{"formula": "ReAuGa2", "sg": "Pmma", "xc": "hybrid DFT (HSE06)", "remark": "doubtful: it includes the strain energy of another functional's geometry", "ΔH_f [eV/atom]": 0.07}
{"formula": "SrAsH", "sg": "R3m", "xc": "BLYP", "electron band mass [m_0]": 0.41}
{"formula": "FrCsPtH2", "sg": "I4mm", "case": "1/1 SL", "xc": "PET-MAD-S 1.6+D3(BJ) (machine-learned potential)", "volume [Å3/atom]": 26.6}
{"formula": "RbTlK2Cd2O4", "sg": "P4mm", "case": "2/2 SL", "xc": "SevenNet-l3i5+D3(BJ) (machine-learned potential)", "ΔH_f [eV/atom]": -1.00}
{"formula": "AgAuAl2S4", "sg": "P3m1", "case": "1/1 SL", "xc": "hybrid DFT (HSE06)", "ΔH_f [eV/atom]": -0.75}
{"formula": "Ti3V3MoFe", "sg": "R3", "case": "1/1 SL", "xc": "LAK", "DOS near E_F (about ±0.4 eV) [states/eV per atom]": 1.052}
{"formula": "La2AgAuO4", "sg": "P2", "case": "2/2 SL", "xc": "hybrid DFT (HSE06)", "ΔH_f [eV/atom]": -2.28}
{"formula": "FeCoGaGe", "sg": "P4/mmm", "case": "2/2 SL", "xc": "DFT-PBEsol", "magnetic moment per atom [Bohr magnetons per atom]": 0.09}
{"formula": "HfZrSi2Se8", "sg": "I-4", "xc": "DFT (r2SCAN)", "volume [Å3/atom]": 22.1}
{"formula": "NaNbO3", "sg": "P4mm", "xc": "r²SCAN+rVV10", "R at 589 nm [%]": 16.41, "optical constant n at 589 nm": 2.362, "optical extinction coefficient at a wavelength of 589 nm": 0.000, "optical constant n at 193 nm": 1.120, "optical extinction coefficient at a wavelength of 193 nm": 1.483}
{"formula": "TaMnNi2", "sg": "I4/mmm", "xc": "r²SCAN-L", "ΔH_f [eV/atom]": -0.22}
{"formula": "Cd2Ti4SiC", "sg": "P2/m", "case": "1 + 1 superlattice", "xc": "DFT (LDA)", "volume [Å3/atom]": 16.0}
{"formula": "ReMoS2SeTe", "sg": "P3m1", "case": "1/1 SL", "xc": "rev-vdW-DF2", "volume [Å3/atom]": 19.8}
{"formula": "CdCN2", "sg": "R-3m", "xc": "HSE03", "threshold energy for strong absorption (10 per micrometer) [eV]": 5.001, "R at 589 nm [%]": 12.02, "optical constant n at 589 nm": 2.062, "optical extinction coefficient at a wavelength of 589 nm": 0.000, "optical constant n at 193 nm": 2.048, "optical extinction coefficient at a wavelength of 193 nm": 0.913}
{"formula": "CuAu-ordered CuInS2", "sg": "P-4m2", "xc": "BEEF-vdW", "volume [Å3/atom]": 22.3, "lab value": "CuInS2 (I-42d): volume = 21.22 Å³/atom (diffraction)"}
{"formula": "ZrTaV2GeSi", "sg": "Pm", "case": "2 + 2 superlattice", "xc": "DFT (r2SCAN)", "theoretical density [g/cc]": 8.395, "mean nearest-neighbour distance [Å]": 2.576, "length of lattice vector a [Å]": 7.154, "b lattice parameter [Å]": 3.619, "c lattice constant [Å]": 7.255, "angle between the a and c axes of the conventional cell [°]": 90.08}
{"formula": "UCo2Pt2Sn", "sg": "Imm2", "case": "1/1 SL", "xc": "DFT-PBEsol", "remark": "doubtful", "ΔH_f [eV/atom]": -0.33}
{"formula": "HfZrAg2Sn4", "sg": "P4mm", "xc": "DFT-PBEsol", "volume [Å3/atom]": 20.7}
{"formula": "Nb2Fe", "sg": "I4/mmm", "xc": "RPA@PBEsol", "remark": "doubtful: it includes the strain energy of another functional's geometry", "ΔH_f [eV/atom]": 0.04}
{"formula": "TiMoS2TeSe", "sg": "P3m1", "case": "1 + 1 superlattice", "xc": "rVV10", "DOS near E_F (about ±0.4 eV) [states/eV per atom]": 0.390}
{"formula": "Co4CuAg", "sg": "P4/mmm", "case": "1/1 SL", "xc": "AM05", "DOS near E_F (about ±0.4 eV) [states/eV per atom]": 0.955, "electron spin polarization in an energy window around E_F [%]": -54.28, "highest spin moment of any atom [Bohr magnetons]": 1.562}
{"formula": "cubic perovskite BaNbO3", "sg": "Pm-3m", "xc": "DFT (r2SCAN)", "DOS near E_F (about ±0.4 eV) [states/eV per atom]": 0.252}
{"formula": "CrFeSi2", "sg": "Fm-3m", "xc": "DFT (LDA)", "magnetic moment per atom [Bohr magnetons per atom]": 0.00}
{"formula": "VPdAu", "sg": "Pmmm", "case": "1/1 SL", "xc": "rMS-RPBEl", "volume [Å3/atom]": 14.8}